In experiments on AgCl (Fm-3m), the volume is 21.33 Å³/atom (diffraction). When silver(I) chloride (No. 194) is calculated with PBEsol, the average volume per atom is 19.9 A^3/atom.